Task: estimate the r2SCAN result for a free-standing (111) slab, 3.07 nm thick, of CoSi2 (Fm-3m) (conduction along [1-21] at 300 K, slab of 30 atomic layers cleaved to leave Si 0.77 Å above the underlying Co plane on each face, ordered array of 8.2 N adatoms per nm² on the upper face) (remark: not checked against measurements; the adsorbed layer is unstable against desorbing as molecules).
Answer: ballistic Landauer conductance per width 27.7 G₀/nm, Sharvin conductance per unit cross section GSh/A 0.699 ×10¹⁵ S/m², ballistic conductance per area normalized to the bulk value 0.861, σ/σ_bulk (same constant τ) 0.670 and G_bal/G_bal,clean along the same crystal direction 0.918

Q: What does HSE06+D3(BJ) give for an interstitial H atom close to the interface of amorphous HfO2 with single-layer WSe2 (0.4 Å into the monolayer WSe2 from interface 1, bonded to 1 O at charge +1, bonded to 1 Hf at charge -1) (remark: one site in one model; one charge is only metastable; its depth differs with its charge; this method missed its lab check)?
A: The Fermi level above the amorphous HfO2 VBM at which charge states 0 and -1 have equal formation energy is 2.23 eV and the trap depth below the conduction band of amorphous HfO2, 0/-1 transition is 3.33 eV.

Q: What does HSE06-D3(BJ)//r2SCAN+rVV10 give for the reaction O-H* + Ru(acac)3 → O-Ru(acac)2* + Hacac (Ru(acac)3 = tris(acetylacetonato)ruthenium) on amorphous MoO3 with 4.1 OH per nm² (a model of molybdenum's native oxide) (1.46 nm² cell) (remark: r2SCAN+rVV10 missed its lab check on barriers; from a constrained structure, not a true saddle; one patch of a glass that a learned potential made)?
A: The ETS relative to the separated reactants is -0.53 eV.

Q: What does HISS give for P(N) in beta-Si3N4 (3-fold Si-coordinated N site, mean distance 1.74 Å, total magnetic moment 1 μB for q = -1 and 0 μB for q = -2, metastable configuration for q = -1) (remark: one charge is never the lowest (negative U); such values missed their lab check)?
A: The Eem for electron capture at q = -1 (vertical, if radiative) is 1.11 eV, the optical ionization energy (vertical) for electron detrapping from charge -2 is 3.31 eV, the vertical emission energy for radiative hole capture at charge state -2 is 3.32 eV and the Franck-Condon photoionization energy for hole release from charge -1 is 5.51 eV.

Task: estimate the transition-state theory on rev-vdW-DF2//r2SCAN+rVV10 result for the reaction O-H* + Mo(NtBu)2(NMe2)2 → O-Mo(NtBu)2(NMe2)* + HNMe2 (Mo(NtBu)2(NMe2)2 = bis(tert-butylimido)bis(dimethylamido)molybdenum) at a full inhibitor layer of (dimethylamino)trimethylsilane (bound by SiMe3(NMe2) + H* → SiC3H9* + C2H7N; 2.7 per nm²), less one molecule per cell, on amorphous Al2O3 with 7.2 OH per nm² (1.11 nm² cell, gas at 10 Pa) (remark: not checked against measurements; a surface atom is drawn up, over an unknown barrier; from a constrained structure, not a true saddle; one patch of a glass that a learned potential made; the slab has a lower form; the true top may be higher; with estimated vibrations).
Answer: log10 of the back-reaction rate constant in s⁻¹ at 250 °C 8.3

Task: estimate the rev-vdW-DF2 result for adsorbed Al(C2H5)I2 on the Al-terminated γ-TiAl(110) surface (remark: some starts fell apart, so it may be short-lived).
Answer: smallest bond length between Al of the adsorbate and Ti of the surface 2.78 Å, d_min(Al_ads-Al_surf) 2.93 Å, smallest bond length between I of the adsorbate and Al of the surface 2.71 Å, length of the Al–C bond in the adsorbed state 2.00 Å, d_C–C of the adsorbed species 1.53 Å and longest Al-I bond length in the adsorbate 2.93 Å

Measurements on NiAl (Pm-3m) find a work function of 4.8 eV (single crystal, (110) face).
Task: estimate the LDA on rescaled PBEsol geometries result for a NiAl(501) slab (Pm-3m) (unreconstructed, vicinal to Al-terminated (100), second most stable step-edge termination (PBEsol, mid-range chemical potentials), lowest-coordinated atom 6-fold Al, excess of 0.5 Al atoms per period relative to bulk plus terraces) (remark: not checked against measurements).
Answer: E_vac − EF 4.2 eV

Q: What does HSE06 on r2SCAN geometries give for the extrinsic stacking fault on (111) in ZnSe (F-43m) (repeated every 52 Å) (remark: a shift away from the gap comes only from the repetition)?
A: The calculated decrease in band gap is -0.003 eV, the ΔE_VBM (E_VBM minus that of the perfect crystal) is 0.005 eV and the conduction band minimum relative to that of the pristine bulk is 0.008 eV.